Calculations on CrAgF5 in Immm, orthorhombic (spins ferromagnetic) with PBEsol yield a volume per atom of 14 Å³/atom. Calculations on rocksalt ZnTe with AM05 yield a volume per atom of 23 Å³/atom. Experiment gives ZnTe (F-43m) a volume of 28.08 Å³/atom (diffraction). With N12, we obtain for Ca4ZnPb2 in R-3m a c44 of 18.40 GPa, a Poisson's ratio (Hill) of 0.235, a longitudinal wave velocity of the polycrystalline aggregate of 3.410 km/s, a S-wave velocity of the polycrystalline material of 2.007 km/s and an elastic Debye temperature θD of 211.2 K. With EV93, we obtain for Rh3Mn2In in P4/mmm, tetragonal (+1.6% uniaxial strain along [001], other dimensions held) a net spin moment of 1.4 μ_B/atom. Calculations on LiTiIrSn in F-43m (on the lattice of LiHfIrSn) with r2SCAN yield a me* of 0.94 m0. With PBEsol, we obtain for Li2Ba2AsBi in Amm2, orthorhombic a mh* (harmonic average over directions) of 0.189 m0 and a ΔE relative to the P-6m2 configuration of -0.402 meV atom⁻¹. With rev-vdW-DF2, we obtain for β-GaS in P63/mmc a volume per atom of 22 Å³/atom. Experiment gives it a volume of 21.57 Å³/atom (diffraction). With LAK, we obtain for VTiO4 in I-4m2, tetragonal (+1.5% biaxial strain in the (001) plane, other dimensions held) a N(E) within ~0.2 eV of EF of 0.569 states/eV per atom, a spin polarisation near the Fermi level of 100 % and a largest atomic spin magnetic moment of 1.067 μ_B. Calculations on PbSnAlLiO6 in R3, rhombohedral with mBEEF (remark: doubtful) yield a mh* (harmonic average over directions) of 2.490 m0. Calculations on Ag2CoLa4 in C2/m, monoclinic (at 6 GPa) with PET-MAD-S 1.6 (machine-learned potential) (remark: doubtful: it relaxed to a cell whose proportions differ from the given one's by over 8%) yield a volume per atom of 24 Å³/atom. With PBEsol+DMFT, we obtain for CoPdInSb in Pmn21 a calculated bandgap energy of 0.0 eV. Calculations on CoRu3Sc2 in R-3m, rhombohedral with PBEsol yield a lowest ω_opt(Γ) (< 0 if imaginary) of 109.6 cm^-1.